Crystal	Space group	System	Method	Remark	Computed Eg [eV]	experimental value
Zn₂PN₃	Cmc2₁, #36	-1% uniaxial strain along [100]	HSE06	-	4.18	unstrained Zn2PN3 (Cmc21): band gap 3.8 eV (powder, 295 K, diffuse reflectance)
MgZnSn₂P₃Sb	P1, #1	-	r2SCAN0+SOC	-	2.06	-
SrZnGaGe₂	I4̄m2, #119	-	r2SCAN	-	0.00	-
alpha-quartz silica	-	-	rVV10	-	5.63	band gap 9.0 eV (quartz, approximate)
Ca₃PbS₄	P4/mmm, #123	-	DD-RSH-CAM	-	1.91	-
kesterite Cu2ZnSnSe4	I-4	-	PBEsol+D3	-	0.00	band gap 1.0 eV
NaInTe₂	C2, #5	-	DD-r2SCANH	-	1.66	-
CdGa₄Sb₄Te	R3m, #160	-	BLYP+D3	-	0.00	CdGa4Sb4Te (alloy, F-43m): band gap 0.8 eV (300 K, handbook value)
SrAg₆F₈	R3̄, #148	+1.5% uniaxial strain along [1-100]	r2SCAN	-	1.18	-
Al₂RuGa₃	R3̄m, #166	-	WC	-	0.00	-
In₃P₂Sb	I4̄m2, #119	-	BLYP	-	0.00	-
barium stannate	Cmmm, #65	on the lattice of BaTiO3	PBEsol	-	2.05	unstrained BaSnO3 (perovskite, Pm-3m): band gap 3.1 eV
BaCdSe2O6	R-3	on the lattice of BaSrSe2O6	r2SCANh+SOC	-	4.67	-
YOs₂GeAs	I4mm, #107	-	r2SCAN	-	0.00	-
Ca2ZnO3	Immm	-	HSE06	-	2.72	-
2H-silicon carbide	-	+3% shear strain between [1-100] and [11-20]	GFN1-xTB (tight binding)	-	2.62	unstrained SiC (2H, P63mc): band gap 3.3 eV (298 K, indirect, approximate)
CsRbLi4Cl6	C2/m	-	r2SCAN	-	6.01	-
Sn5GeSi4C2	Cm	+1% biaxial strain in the (001) plane	HSEsol	-	0.00	-
strontium peroxide	C2/c, #15	at 5 GPa	SCAN+rVV10	doubtful	3.43	-
CaMgSeS	Amm2, #38	-1.2% uniaxial strain along [010]	r2SCANh	-	3.83	-
Tl₂ZrBr₆	R3̄, #148	-	HSE06	-	3.55	-
Cr3Si-type Ti₃Pt	-	-	LDA	-	0.00	band gap 0 eV (a metal, no gap)
Sr2CuSn3	Cm	-	HSE06	-	0.00	-
Ra₂Be₄As₃P	Amm2, #38	-	HSE06	-	0.87	-